r²SCAN+rVV10 shifted to the HSE06 gap gives ordered Cd0.75Zn0.25Te in I-42m a long-wavelength limit of the optical refractive index n∞ of 2.70, a high-frequency relative permittivity of 7.28, a 589 nm refractive index of 3.03, an optical anisotropy Δn in the long-wavelength limit of 0.005, an optical birefringence at 589 nm of 0.001 and a direct absorption onset at α = 1 μm⁻¹ of 1.74 eV.
r²SCAN+rVV10 shifted to the HSE06 gap gives α-stannous sulfide in Pnma a long-wavelength limit of the optical refractive index n∞ of 3.52, a high-frequency relative permittivity of 12.4, a 589 nm refractive index of 4.35, an optical anisotropy Δn in the long-wavelength limit of 0.072, an optical birefringence at 589 nm of 0.536 and a direct absorption onset at α = 1 μm⁻¹ of 1.42 eV. When it is measured, the electronic permittivity is 14 (single crystal, along c, 300 K, oscillator fit to polarised far-infrared reflectivity). When SnS (Pnma) is measured, the refractive index is 3.6 (single crystal, doped, infrared reflectivity).
r²SCAN+rVV10 shifted to the HSE06 gap predicts that AgCd2GaSe4 in I-42m has a long-wavelength limit of the optical refractive index n∞ of 2.57, a high-frequency relative permittivity of 6.62, a 589 nm refractive index of 2.80, an optical anisotropy Δn in the long-wavelength limit of 0.025, an optical birefringence at 589 nm of 0.094 and a direct absorption onset at α = 1 μm⁻¹ of 1.56 eV.
r²SCAN+U shifted to the HSE06 gap gives sodium ferrate(VI) in Cmcm a long-wavelength limit of the optical refractive index n∞ of 1.98, a high-frequency relative permittivity of 3.92, a 589 nm refractive index of 2.09, an optical anisotropy Δn in the long-wavelength limit of 0.024, an optical birefringence at 589 nm of 0.030 and an Abbe number Vd of 11.